Computed values

Zr3SeS5 (R3) (+0.5% biaxial strain in the (0001) plane) was studied in rVV10 (remark: without LO-TO splitting), where its highest phonon wavenumber at q = 0 (without LO–TO splitting) equals 301 cm^-1.
Within PBEsol0, trigonal CSn (No. 156) (under biaxial strain of +0.8% in the (0001) plane) is found to have a calculated minimum direct energy gap of 2.165 eV.
Within DFT-PBEsol, monoclinic LaSe8Y3 (No. 8) is found to have a calculated band gap of 1.38 eV.
Within DFT-r2SCAN, rhombohedral BeTe2Zn (No. 160) (under biaxial strain of +1.5% in the (0001) plane) is found to have an average volume per atom of 26.2 A^3/atom.
tetragonal Al3Fe2Mn (No. 123) (under 4 GPa pressure) was studied in DFT-PBEsol (remark: without LO-TO splitting), where its highest phonon wavenumber at q = 0 (without LO–TO splitting) equals 367 cm^-1.
Within vdW-DF-cx, Ti2C (Cmcm) (on the lattice of Ti2O) is found to have a calculated band gap of 0.00 eV.
cubic AsB (No. 216) was studied in DFT-r2SCAN, where its average volume per atom equals 13.7 A^3/atom. Experimentally, it has a volume of 13.63 Å³/atom (diffraction).
Within DFT-PBEsol, hexagonal AcHNaSb (No. 187) (+2% [0001] uniaxial strain) is found to have a lowest optical phonon frequency at Γ (imaginary shown as negative) of 60.52 cm^-1.
Within DFT-r2SCAN, ZrRu4Si3 (P4/mmm) is found to have an ab-plane electron-phonon resistivity at 300 K of 22.00 uOhm cm, a c-axis resistivity due to electron-phonon scattering at 300 K of 147.4 uOhm cm, a total EPC strength λ of 0.257 and a 300 K electron mean free path of 18.55 nm.
CaZnF4 (I41/a) was studied in RPA@r2SCAN, where its formation energy per atom equals -3.37 eV per atom.
monoclinic AlGaSSe (No. 6) was studied in PET-OMat-S+D3(BJ) (machine-learned potential), where its Voigt–Reuss–Hill shear modulus equals 17.97 GPa, its E_VRH equals 45.33 GPa, its maximum zone-centre phonon frequency ω_max of the modelled cell equals 420.0 cm^-1, its Ga2SeS–Al2SeS mixing energy (P2/m endmembers as reference) equals -19.88 meV per atom and its isotropic Poisson ratio (VRH) equals 0.261.
rhombohedral GaIn3Se4 (No. 160) (+1.6% [11-20] uniaxial strain) was studied in MS-B86bl, where its calculated band gap equals 0.53 eV.
rhombohedral Ba2CoGa (No. 160) (-0.5% [11-20] uniaxial strain) was studied in DFT-r2SCAN, where its average volume per atom equals 35.6 A^3/atom.
Within DFT-HSE06, BaZnAg2Ga (I4mm) is found to have a density of states within about 0.4 eV of the Fermi energy of 0.434 states/eV per atom, a maximum zone-centre phonon frequency ω_max of the modelled cell of 159.0 cm^-1 and a BaZn3Ga–BaAg3Ga mixing energy (I4mm endmembers as reference) of -3.400 meV per atom.
monoclinic Cu3KO2 (No. 3) was studied in DFT-PBEsol, where its Debye temperature from elastic constants equals 206.2 K.
hexagonal Cu2Te (No. 194) was studied in SG4, where its calculated band gap equals 0.00 eV. Measurements on Cu2Te (hexagonal) find a band gap of 1.1 eV (300 K, direct, uncertain).
trigonal Cd3Hg2S8Zn3 (No. 156) (under biaxial strain of -3% in the (0001) plane) was studied in Stillinger-Weber (force field), where its lowest optical phonon frequency at Γ (imaginary shown as negative) equals 24.99 cm^-1.
Within DFT-PBEsol, SrCoO6Br (P312) (remark: doubtful) is found to have a static dielectric constant ε_0 of 13.1.
trigonal Ag2CsLiTe2 (No. 164) was studied in SevenNet-0+D3(BJ) (machine-learned potential), where its formation energy per atom equals -0.60 eV per atom.
rhombohedral CoIrSi4 (No. 166) was studied in PET-OMat-S (machine-learned potential), where its formation energy per atom equals -0.45 eV per atom.
Within DFT-r2SCAN, tetragonal InSi3W2 (No. 99) is found to have a density of states within about 0.2 eV of the Fermi energy of 0.367 states/eV per atom, a direction-averaged ω_p of 2.945 eV, an ab-plane unscreened plasma frequency of 3.566 eV, a free-carrier plasma energy in the c direction of 0.766 eV, a direction-averaged ρλ of 22.06 10⁻¹⁶ Ω m² and a basal-plane ρλ of 15.07 10⁻¹⁶ Ω m².
NaSbO2 (C2/c) was studied in DFT-PBEsol, where its average volume per atom equals 15.1 A^3/atom.
Within DFT-r2SCAN, tetragonal BaFGeSc (No. 129) (under biaxial strain of +1% in the (110) plane) is found to have an a-axis lattice constant of 4.678 angstrom, a lattice parameter c of 9.393 angstrom, a D_calc of 4.426 g/cc, an average nearest-neighbor distance of 2.711 angstrom, a distance from fluorine to the closest atom in its first coordination shell of 2.697 angstrom and a distance from F to its farthest first-shell neighbor of 2.697 angstrom.
monoclinic AlInS2 (No. 12) was studied in vdW-DF3-opt1 (remark: doubtful: it includes the strain energy of another functional's geometry), where its formation energy per atom equals -0.91 eV per atom.